First-principles data

compound; symmetry; system; theory; remark; result; experimental value
Zn2AlSbTe2; Cc; carriers: holes; HSE06 with spin-orbit coupling where it matters, at 300 K; -; HSE06 density-of-states hole mass mdh 0.62 m_0; -
Sc₅CuS₈; No. 216; -; r²SCAN; -; V/N 21.1 A^3/atom; -
Ti₃Sc₂Ge₃; No. 193; -; r²SCAN; -; "elastic shear modulus 77 GPa; Young's modulus 189 GPa"; -
GaNiCa; No. 194; -; r²SCAN; -; calculated electronic band gap 0.00 eV; -
NaLi3Mg4Sb4O16; C2; -; HSE06; -; calculated electronic band gap 4.03 eV; -
TlBa2ReO6; C2/m; -; r²SCAN; -; "crystallographic density Dx 7.41 g/cm³; decomposition energy (negative if stable) -17 meV/atom; cohesive energy per atom 5.36 eV atom⁻¹"; -
BiPbAgRb₂Te₄; No. 156; -; r²SCAN+rVV10; -; "elastic shear modulus 17 GPa; Young's modulus 42 GPa"; -
La₄Te₃S₃; No. 26; -; r²SCAN+rVV10; -; enthalpy of formation -2.18 eV atom⁻¹; -
perovskite ScGdO₃; -; -; r²SCAN; -; "elastic shear modulus 89 GPa; Young's modulus 228 GPa"; -
TmLuO2(O2); P21/m; -; HSE06; 4f levels left out; calculated electronic band gap 5.93 eV; -
LaIr3B2; P6/mmm; -; r²SCAN+rVV10; -; enthalpy of formation -0.70 eV atom⁻¹; -
Ga₃NiCa(1 1 0) surface; No. 107; non-spin-polarized; r²SCAN; -; γ_surf 1.15 J/m^2; -
In₂Si₂O₇; No. 227; -; r²SCAN; -; bulk modulus B0 263 GPa; -
Sr₂P₂S₆; No. 14; -; r²SCAN; -; high-frequency dielectric constant ε∞ (r2SCAN) 4.67; -
Sn₃Be₂Se₃S₃Cl₄; No. 2; -; DD-r²SCANH with spin-orbit coupling; -; calculated electronic band gap 2.47 eV; -
LaSrSiO₃N; No. 62; -; r²SCAN; -; calculated electronic band gap 3.50 eV; -
GaKS₂; No. 122; -; r²SCAN+rVV10; -; total magnetic moment per atom 0.00 μB per atom; -
Mo₂BiO₇F; No. 2; -; r²SCAN+rVV10; -; "crystallographic density Dx 5.94 g/cm³; decomposition energy (negative if stable) 31 meV/atom; cohesive energy per atom 5.27 eV atom⁻¹"; -
NaBiNiWO6; Pc; -; r²SCANh; -; V/N 11.9 A^3/atom; -
orthorhombic-I TiO₂; -; -; r²SCAN; -; bulk modulus B0 248 GPa; TiO2 (rutile, P42/mnm): bulk modulus 209 GPa (from high-pressure experiments)
Mn₄Mg₃₅GeO₄₀; No. 8; -; r²SCAN+U; -; bulk modulus B0 162 GPa; -
ReAuN₂; No. 187; -; r²SCAN; -; "crystallographic density Dx 14.55 g/cm³; decomposition energy (negative if stable) 2 meV/atom; cohesive energy per atom 5.17 eV atom⁻¹; electronic density of states at the Fermi level N(EF) 0.14 per eV per atom"; -
KSbS₃; No. 4; -; r²SCAN; -; total magnetic moment per atom 0.00 μB per atom; -
NdKTe₂; No. 166; -; r²SCAN; -; V/N 37.8 A^3/atom; volume 36.97 Å³/atom (diffraction)
BeMgSiC₂(11-20) surface; No. 156; against: water; r²SCAN+rVV10; a learned potential puts a cut that couldn't be used 0.66 J/m² lower; "ionization potential (semilocal DFT) 4.46 eV; electron affinity at the semilocal level 2.79 eV"; -
InNa₅O₄; No. 59; -; r²SCAN; -; "crystallographic density Dx 3.21 g/cm³; decomposition energy (negative if stable) 6 meV/atom; cohesive energy per atom 3.48 eV atom⁻¹"; -
Sc₁₄K₄S₂₁; No. 8; -; r²SCAN; -; "crystallographic density Dx 2.71 g/cm³; decomposition energy (negative if stable) 24 meV/atom; cohesive energy per atom 5.24 eV atom⁻¹; electronic density of states at the Fermi level N(EF) 0.29 per eV per atom"; -
Sr4Ti4Ge5O22; P21/c; -; HSE06; -; "calculated smallest direct band-gap energy Eg,dir 3.90 eV; calculated SOC-corrected band gap 3.90 eV; crystallographic density Dx 4.72 g/cm³; decomposition energy (negative if stable) 28 meV/atom"; -
O3-CrLiO₂; -; -; r²SCAN+U; -; "elastic shear modulus 87 GPa; Young's modulus 216 GPa"; -
TiCuBi; P4/nmm; -; r²SCAN; the magnetic order is undecided; "largest atom-resolved magnetic moment 0.26 Bohr magnetons; μ0M 0.00 T; Fermi-level spin polarization magnitude 0.00 %; energetic preference for ferromagnetism over the lowest-lying alternative ordering -1 meV per magnetic atom"; -
V₂O₅(0 0 1) surface; No. 129; -; r²SCAN; -; γ_surf 0.08 J/m^2; -
ScYBaO₄; No. 62; -; r²SCAN; -; "elastic shear modulus 68 GPa; Young's modulus 175 GPa"; -